Simulation summary

DFT-r2SCAN gives reedmergnerite (NaSi3BO8) a bulk modulus of 76 GPa. Measurements on NaSi3BO8 (P-1) find a bulk modulus of 69.8 GPa (triclinic feldspar, B ordered in T1o, single crystal, 300 K, high-pressure single-crystal X-ray diffraction).
DFT-r2SCAN predicts that Sr4Ga(CN2)N3 (P21/c) has an electron density of states mass of 0.69 m_e, an effective density of conduction states at 300 K of 1.4e+19 per cm³, a distance to the next conduction band of 0.09 eV, a hole mass of 1.1 m_e, a hole density of states mass of 2.2 m_e and an effective density of valence states at 300 K of 8.1e+19 per cm³.